First-principles data

compound; symmetry; case; method; remark; result; experimental value
yttrium fluorosulfide; No. 62; -1% biaxial strain parallel to (001); r²SCAN+D3(BJ); -; computed smallest direct gap 3.852 eV; -
tetragonal germanium disulfide; No. 122; -; HSE06; -; computed smallest direct gap 3.850 eV; -
Ba2HfZrO6; No. 225; at a pressure of 20 GPa; HSE06; -; computed smallest direct gap 5.139 eV; -
Y2ScInN4; No. 65; -; LDA; -; computed smallest direct gap 0.770 eV; -
Mo2WSe6; Cm; at 0.5 GPa; rVV10; -; computed smallest direct gap 0.976 eV; -
PbCdSnS3; No. 156; -0.75% biaxial strain parallel to (0001); LDA; doubtful: the gap is so narrow that the bands may be crossed or inverted; computed smallest direct gap 0.287 eV; -
Na2Rb2SSe; No. 99; -; WC; -; computed smallest direct gap 1.431 eV; -
MgCd3S3Se; No. 156; at a pressure of 1 GPa; r²SCAN+D4; -; computed smallest direct gap 1.587 eV; -
Li2Ca2PAs; P-6m2; -; HSE06; -; "computed smallest direct gap 2.304 eV; hole mass (harmonic mean over directions) 0.263 m_e"; -
Na2BaSrP2; No. 115; -; r2SCAN; -; computed smallest direct gap 1.769 eV; -
Si5CGe4; No. 119; shear strain of +1.2% between the [110] and [001] directions; LAK; doubtful: the gap is so narrow that the bands may be crossed or inverted; computed smallest direct gap 0.095 eV; -
InGa2Sb3; No. 186; -; r²SCAN0; -; computed smallest direct gap 1.053 eV; -
La2NbAsO8; No. 119; -; GW (G₀W₀@HSE06); -; computed smallest direct gap 7.174 eV; -
Al4PAsSb2; No. 115; -; r²SCAN0; -; computed smallest direct gap 2.147 eV; -
Zn5S2Se3; No. 44; under uniaxial strain of -2.4% in the [010] direction; AM05; -; computed smallest direct gap 1.520 eV; ZnS0.4Se0.6 (alloy, F-43m): band gap = 2.83 eV (film, optical transmittance)
GaGeP; No. 156; shear strain of +3% between the [0001] and [11-20] directions; HSE06; -; "computed smallest direct gap 1.483 eV; energy relative to the unstrained cell 3.008 meV/atom; shear stress 1.509 GPa"; -
γ-Y2Si2O7; P21/c; -; PBEsol; -; computed smallest direct gap 5.016 eV; -
scandium dioxide; No. 12; +3% [100] uniaxial strain, lateral dimensions fixed; BLYP; -; computed smallest direct gap 3.091 eV; -
tetragonal YNbO4; I41/a; -; HSE06; -; computed smallest direct gap 5.746 eV; YNbO4 (C2/c): optical gap = 4.3 eV (luminescence excitation spectrum)
double perovskite strontium aluminum tantalate; -; -; QSGW; -; computed smallest direct gap 6.600 eV; -
Ba2Ca2As2O; I4/mmm; -; SOGGA; -; computed smallest direct gap 0.315 eV; -
SrAl2P2; No. 166; -; PBEsol; doubtful: the gap is so narrow that the bands may be crossed or inverted; computed smallest direct gap 1.273 eV; -
Na2CdSnS4; No. 82; shear strain of +3.38% between the [110] and [001] directions; PBEsol; -; computed smallest direct gap 1.865 eV; -
bismuth stannate; No. 12; -; r²SCAN+D3(BJ)-ATM; -; computed smallest direct gap 2.212 eV; -